Simulation summary

At the PBE+D4 level, In₂SSe₂ [P3m1] (at 3 GPa) shows a V/N of 23 Å³/atom.

According to GFN1-xTB (tight binding), bismuth(III) selenide [Pnma] ((100) plane strained biaxially by +1%) has a V/N of 25 Å³/atom. Measurements on unstrained Bi2Se3 (Pnma) find a volume of 28.11 Å³/atom (diffraction).